Calculated properties

Task: estimate the PBEsol result for Pd2Ga9Pb (P1) (middle pair).
Answer: minimum distance between the two lead atoms 4.338 Å

Q: What does LDA give for Al₃Co(110) surface (P4/mmm) (d_slab = 7.8 Å) (remark: doubtful: it includes the strain energy of another functional's geometry)?
A: The E_surf is 1.87 J/m2.

Q: What does PBEsol give for B1 LiCl(001) surface (d_slab = 10.1 Å)?
A: The theoretical lowest direct band-gap energy E_dir is 5.945 eV.
When bulk LiCl (Fm-3m) is measured, the optical gap is 8.6 eV (lowest absorption peak).

Task: estimate the MS2 result for t-Te(0001) surface (d_slab = 7.9 Å).
Answer: vacuum work function 4.69 eV
In the lab, Te (P3121) shows a work function of 4.7 eV (contact potential).

Task: estimate the r2SCAN result for Ti₂ZrN₂O(110) surface (I4mm) (d_slab = 8.7 Å).
Answer: electronic DOS in a window of about ±0.2 eV centered on the Fermi energy 0.496 states/eV per atom

Task: estimate the optB88-vdW result for W₃NbSe₃STe₄ (Pm) (remark: doubtful).
Answer: electronic DOS in a window of about ±0.4 eV centered on the Fermi energy 0.316 states/eV per atom

Q: What does LAK give for a neutral aluminum-on-silicon antisite (site 2 of 2) in AlSi₂TaO₈ (I4̄m2) (24 atoms per supercell, pure elements as reference) (remark: doubtful: it includes the strain energy of another functional's geometry)?
A: The ΔE_f is 2.98 eV.

Q: What does HSE06@PBE give for tetragonal rutile SnO₂(001) surface (d_slab = 6.4 Å)?
A: The electron affinity is 5.91 eV.
In the lab, SnO2 (P42/mnm) shows an electron affinity of 4.8 eV.

Task: estimate the PBE result for NiPdSi₂ (Pmn2₁).
Answer: formation energy -0.45 eV per atom

Task: estimate the PBEsol result for a neutral palladium-on-iron antisite in PdFeSi₄ (R3̄m) (periodic cell with 24 atoms).
Answer: electronic DOS in a window of about ±0.4 eV centered on the Fermi energy 0.321 states/eV per atom

Task: estimate the PBE result for D011 Al₃Ni(010) surface (d_slab = 3.7 Å).
Answer: electronic DOS in a window of about ±0.2 eV centered on the Fermi energy 0.842 states/eV per atom

Task: estimate the PW91 result for CdTi(100) surface (P4/nmm) (d_slab = 8.6 Å).
Answer: vacuum work function 3.84 eV